{"compound": "Fe4S3F5", "space_group": "Cmcm, no. 63", "method": "PBEsol", "remark": "not the ground state", "density of states within about 0.4 eV of the Fermi level [states/eV per atom]": 0.744, "spin polarisation near the Fermi level [%]": -71.96, "largest spin moment on one atom [μB]": 3.509}
{"compound": "Ni4GeSi3", "space_group": "Cmc21, no. 36", "method": "PBE", "density of states within about 0.4 eV of the Fermi level [states/eV per atom]": 0.299}
{"compound": "W3MoS8", "space_group": "P-6m2", "system": "-1.5% biaxial strain in the (0001) plane", "expt.": "Mo0.25W0.75S2 (alloy, P63/mmc): band gap 2.27 eV (1 layer, 300 K, scanning tunnelling spectroscopy)", "method": "r2SCAN", "computed band gap [eV]": 0.98}
{"compound": "SiGe", "space_group": "R3m, no. 160", "system": "+0.8% isotropic strain within the (0001) plane", "method": "PBE", "lowest optical phonon at the zone centre (negative if imaginary) [cm⁻¹]": 90.48}
{"compound": "Ga2AlP3", "space_group": "Cc, no. 9", "method": "PET-OMat-S (machine-learned potential)", "volume [Å³ per atom]": 20.9}
{"compound": "PbHf2SiO8", "space_group": "P3m1", "method": "SevenNet-0 (machine-learned potential)", "lowest optical phonon at the zone centre (negative if imaginary) [cm⁻¹]": -86.98}
{"compound": "CdZnSeTe", "space_group": "R3m, no. 160", "system": "+1.5% axial strain along [1-100] at fixed cross-section", "method": "HSE06@PBE", "computed band gap [eV]": 1.45}
{"compound": "Ru2PtNi", "space_group": "P4/mmm, no. 123", "system": "uniaxially strained by -1.2% along [100]", "method": "PBE", "volume [Å³ per atom]": 13.6}
{"compound": "WSSe", "system": "2D sheet", "method": "r2SCAN", "computed band gap [eV]": 1.78}
{"compound": "In3GaP2As2", "space_group": "Cm", "system": "+1.6% biaxial strain in the (010) plane, other dimensions held", "method": "WC", "energy relative to the unstrained cell [meV/atom]": 5.874, "mean in-plane stress, positive in tension [GPa]": 2.218}
{"compound": "LiAg2", "space_group": "Fd-3m, no. 227", "system": "-2% isotropic strain within the (001) plane", "method": "MACE-MPA-0 (machine-learned potential)", "volume [Å³ per atom]": 20.0}
{"compound": "In3AlSbAs3", "space_group": "P3m1", "method": "PET-MAD-S 1.6 (machine-learned potential)", "volume [Å³ per atom]": 28.5}
{"compound": "anti-Ruddlesden-Popper Ca4Sb2O", "space_group": "I4/mmm, no. 139", "method": "r2SCAN", "formation energy [eV per atom]": -1.85}
{"compound": "GeCo", "space_group": "Pm-3m, no. 221", "system": "FM", "method": "PBE", "net magnetic moment [μB per atom]": 0.43}
{"compound": "Ga2AsSb", "space_group": "P3m1, no. 156", "method": "PBEsol", "lattice constant a [Å]": 4.155, "lattice constant c [Å]": 6.854, "density [g/cm³]": 5.446, "mean distance to the nearest neighbour [Å]": 2.508}
{"compound": "Cs2TiWBr6", "space_group": "P-3m1, no. 164", "method": "r2SCAN", "remark": "doubtful: it includes the strain energy of another functional's geometry", "formation energy [eV per atom]": -1.29}
{"compound": "Ga2Cu", "space_group": "P-3m1", "method": "RPBE", "density of states within about 0.2 eV of the Fermi level [states/eV per atom]": 0.284, "mean Fermi velocity [10⁵ m/s]": 10.51}
{"compound": "IrCo3Si4", "space_group": "R3, no. 146", "system": "uniaxially strained by +1% along [0001]", "method": "r2SCAN", "lowest optical phonon at the zone centre (negative if imaginary) [cm⁻¹]": 142.5}
{"compound": "Al8As5Sb3", "space_group": "Cm", "method": "PET-OMat-S (machine-learned potential)", "volume [Å³ per atom]": 25.9}
{"compound": "ScInAl2O6", "space_group": "R3", "system": "+1% biaxial strain in the (10-10) plane", "method": "PBEsol", "computed smallest direct gap [eV]": 3.474}
{"compound": "ZnCl2", "system": "2D sheet, constrained to the NiCl2 lattice", "method": "HSEsol", "electron affinity [eV]": 2.37}
{"compound": "CdHg2STe2", "space_group": "P3m1, no. 156", "method": "r2SCAN", "shear modulus (Hill average) [GPa]": 13.23, "Young's modulus (Hill average) [GPa]": 36.06, "elastic constant C11 [GPa]": 65.27, "elastic constant C12 [GPa]": 34.00, "elastic constant C13 [GPa]": 30.36, "elastic constant C33 [GPa]": 73.63}
{"compound": "Ti3VSi4", "space_group": "Pmmm, no. 47", "method": "PW91", "density of states within about 0.2 eV of the Fermi level [states/eV per atom]": 0.644}
{"compound": "Sc2In2AlN5", "space_group": "I4mm, no. 107", "system": "uniaxially strained by +1.6% along [001]", "method": "PBE", "lattice constant a [Å]": 3.193, "lattice constant c [Å]": 22.97, "density [g/cm³]": 5.909, "mean distance to the nearest neighbour [Å]": 2.168, "shortest distance from N to its first shell of neighbours [Å]": 2.062, "longest distance from N to its first shell of neighbours [Å]": 2.656}
{"compound": "Gd3FeSi3", "space_group": "C2/m, no. 12", "method": "PBE+U", "formation energy [eV per atom]": -0.69}
{"compound": "AlGa2N3", "space_group": "Cmc21, no. 36", "system": "+3.6% axial strain along [010] at fixed cross-section", "expt.": "AlGa2N3 (alloy, P63mc): band gap 4.09 eV (film, photoluminescence peak)", "method": "HSE06@PBE", "computed smallest direct gap [eV]": 3.652}
{"compound": "Ga2Al2P3As", "space_group": "Cm", "method": "PBE", "formation energy [eV per atom]": -0.48}
{"compound": "In3GaN4", "space_group": "P3m1", "method": "PBE", "lattice constant a [Å]": 3.494, "lattice constant c [Å]": 11.38, "density [g/cm³]": 6.492, "mean distance to the nearest neighbour [Å]": 2.099, "shortest distance from N to its first shell of neighbours [Å]": 1.954, "longest distance from N to its first shell of neighbours [Å]": 2.205}
{"compound": "TaNbMoP3", "space_group": "Amm2, no. 38", "system": "uniaxially strained by +2% along [100]", "method": "PBEsol", "volume [Å³ per atom]": 15.1}
{"compound": "wurtzite CuI", "space_group": "P63mc, no. 186", "system": "uniaxially strained by +1% along [0001]", "method": "LDA", "energy relative to the unstrained cell [meV/atom]": 0.578, "uniaxial stress, positive in tension [GPa]": 0.713}
{"compound": "CdNi4O7", "space_group": "C2/c, no. 15", "method": "PBE+U", "formation energy [eV per atom]": -0.84}
{"compound": "Ge2BiSb3Te8", "space_group": "Pm, no. 6", "system": "+1.5% (001) biaxial strain, out-of-plane dimension fixed", "method": "rev-vdW-DF2", "mean distance to the nearest neighbour [Å]": 3.002, "shortest distance from Ge to its first shell of neighbours [Å]": 2.867, "longest distance from Ge to its first shell of neighbours [Å]": 2.898}